Within WC, SnPt$_{3}$La$_{2}$ in P6$_{3}$/mmc, hexagonal is found to have a density of states N(E) averaged over approximately E$_{F}$ ± 0.4 eV of 0.706 states/eV per atom.
Within r2SCAN meta-GGA, orthorhombic barium disilicide is found to have a calculated largest gap near E$_{F}$ of 1.030 eV and a calculated electronic gap between occupied and empty levels of 1.030 eV. Experimentally, BaSi2 (Pnma) has a band gap of 1.3 eV (orthorhombic, BaSi2 type, 300 K, indirect; one of two listed values).
Within r2SCAN meta-GGA, a (100)-oriented PtNb$_{4}$ surface in C2/m, monoclinic (13.2 Å thick) is found to have a density of states N(E) averaged over approximately E$_{F}$ ± 0.2 eV of 1.016 states/eV per atom.
VTa$_{3}$O$_{10}$ in P1, triclinic was studied in HSE06 hybrid DFT (remark: doubtful: it includes the strain energy of another functional's geometry), where its alloy formation enthalpy from the C2/c parent compounds Ta$_{2}$O$_{5}$ and V$_{2}$O$_{5}$ equals 19.64 meV atom⁻¹.
In3GaSe2S2 in Pm was studied in HSE06+D3(BJ), where its calculated largest gap near E$_{F}$ equals 1.401 eV and its calculated electronic gap between occupied and empty levels equals 1.401 eV.
Within r2SCAN meta-GGA, HgZn4Te5 in R3m is found to have a cell volume per atom of 29.9 Å^3/atom.
Within r2SCAN meta-GGA, the neutral barium vacancy (3-fold site) in Mg$_{2}$Ba$_{2}$Sb$_{2}$O in P6$_{3}$/mmc, hexagonal (relative to the pure elements, supercell of 42 atoms) is found to have a defect formation energy of 4.81 eV.
A 2D sheet of SnZrHfS$_{6}$ in R3, rhombohedral (2 monolayers) was studied in HSE06+D3, where its calculated smallest valence-to-conduction band gap at the same k-point equals 1.992 eV.
a (100)-oriented zirconium monosulfide surface in P4/nmm, tetragonal (5.4 Å thick) was studied in r2SCAN meta-GGA (remark: doubtful: the cell's symmetry or starting geometry may have kept it from a lower structure), where its surface energy γ equals 1.40 J/m^2.
Within vdW-DF3-opt1, the (110) surface of Hf3Zr2C5 in I4/mmm (9.3 Å film) (remark: doubtful: it includes the strain energy of another functional's geometry) is found to have a surface energy γ of 2.04 J/m^2.
Within MS1, a (100)-oriented hafnium oxide surface in Pmn2$_{1}$, orthorhombic (6.8 Å thick) is found to have a valence band maximum below the vacuum level of 5.84 eV.
FeNb2O6 in C2/m was studied in HSEsol, where its largest on-site spin moment equals 3.548 μ_B. As measured, FeNb2O6 (Pbcn) has an ordered moment of 3.87 μB (for Fe, 4.2 K).
Within r2SCAN+rVV10, substitutional cobalt on the lithium site (site 3 of 3) in β-lithium orthotantalate (1 in every 12 substituted) is found to have a cell spin magnetic moment of 2 μ_B and a largest on-site spin moment of 1.954 μ_B.
Within HSE06+D3(BJ), substitutional antimony on the selenium site (site 8 of 9) in MoNb$_{4}$SSe$_{9}$ in R3m, rhombohedral (11.1% Sb doping) is found to have a largest on-site spin moment of 0.709 μ_B.
The neutral nickel vacancy (site 4 of 4) in NiTeO$_{2}$ in P1, triclinic (cell size N$_{atoms}$ = 32) was studied in rMS-RPBEl, where its cell spin magnetic moment equals 2 μ_B and its largest on-site spin moment equals 1.389 μ_B.
a (001)-oriented titanium dioxide surface in Pnma, orthorhombic (9.0 Å thick) was studied in r2SCAN meta-GGA, where its mean distance to the closest neighbouring atom equals 1.845 Å, its slab thickness between the outermost nuclei equals 7.794 Å and its smallest interatomic separation equals 1.789 Å.
a (110)-oriented RhNb$_{4}$Ta$_{3}$ surface in P4/mmm, tetragonal (4.6 Å thick) was studied in HISS, where its electron work function equals 4.46 eV.
Within HSE06 hybrid DFT, a (110) thin film of Pt$_{5}$Co (~8 Å thick ({100} of the parent cubic lattice), outermost Co replaced by Ir) is found to have a density of states N(E) averaged over approximately E$_{F}$ ± 0.2 eV of 0.537 states/eV per atom, a spin polarization ratio near the Fermi energy of 0.66 % and a largest on-site spin moment of 2.465 μ_B.
In3Al2NP4 in Cm was studied in r2SCANh, where its calculated largest gap near E$_{F}$ equals 1.363 eV and its calculated electronic gap between occupied and empty levels equals 1.363 eV.
Substitutional gallium on the aluminum site (site 6 of 9) in Al$_{9}$Cu$_{2}$Pt$_{4}$ in P3m1, trigonal (1 in every 27 substituted) was studied in r2SCAN meta-GGA, where its density of states N(E) averaged over approximately E$_{F}$ ± 0.4 eV equals 0.185 states/eV per atom.
Substitutional gallium on the gold site (next to 5 Au, 1 Cu and 5 In) in In$_{3}$CuAu$_{6}$ in R-3, rhombohedral (1 in every 24 substituted) was studied in DFT (PBEsol) (remark: doubtful), where its ΔE$_{sub}$ equals 0.08 eV.
Within SevenNet-l3i5 (machine-learned potential), Zn$_{2}$HgMgSeS$_{3}$ in Cm, monoclinic is found to have an E$_{form}$ of -0.76 eV per atom.
The neutral oxygen vacancy (6-fold site) in NbSr$_{6}$O$_{8}$ in Fm-3m, cubic (relative to the pure elements, supercell of 30 atoms) was studied in MACE-MPA-0 (machine-learned potential), where its defect formation energy equals 7.70 eV.
HfY$_{2}$P$_{3}$ in P-3m1, trigonal was studied in rev-vdW-DF2, where its density of states N(E) averaged over approximately E$_{F}$ ± 0.4 eV equals 0.246 states/eV per atom.
Within DFT-LDA, MgYAl in P63/mmc is found to have a density of states N(E) averaged over approximately E$_{F}$ ± 0.2 eV of 0.340 states/eV per atom.
KMnO4 in Pnma was studied in PET-MAD-S 1.6 (machine-learned potential), where its cell volume per atom equals 15.7 Å^3/atom. In the lab, KMnO4 (Pnma) shows a volume of 16.20 Å³/atom (diffraction).
a (001)-oriented Ni$_{2}$Pt$_{2}$CoMn surface in P2/m, monoclinic (6.3 Å thick) was studied in DFT (PBEsol), where its density of states N(E) averaged over approximately E$_{F}$ ± 0.2 eV equals 0.937 states/eV per atom, its spin polarization ratio near the Fermi energy equals -12.98 % and its largest on-site spin moment equals 3.391 μ_B.
Within optB88-vdW, substitutional titanium on the gold site in L12 Cu$_{3}$Au (1 in every 8 substituted) (remark: doubtful: it includes the strain energy of another functional's geometry) is found to have a ΔE$_{sub}$ of 0.15 eV.
Substitutional hafnium on the niobium site (4-fold site) in pentaniobium trisilicide in Fmmm, orthorhombic (1 in every 20 substituted) was studied in DFT (PBEsol), where its ΔE$_{sub}$ equals -0.05 eV.
Substitutional hafnium on the ruthenium site in CsCl-type RuV (6.25% Hf doping) was studied in DFT (PBEsol), where its density of states N(E) averaged over approximately E$_{F}$ ± 0.4 eV equals 1.431 states/eV per atom.
Cu$_{2}$Au$_{4}$Ba$_{3}$ in C2/m, monoclinic was studied in r2SCAN meta-GGA, where its smallest interatomic separation equals 2.583 Å.
Within rev-vdW-DF2, a (101)-oriented Rh$_{3}$Si surface in I4/mcm, tetragonal (8.6 Å thick) is found to have a density of states N(E) averaged over approximately E$_{F}$ ± 0.2 eV of 0.956 states/eV per atom.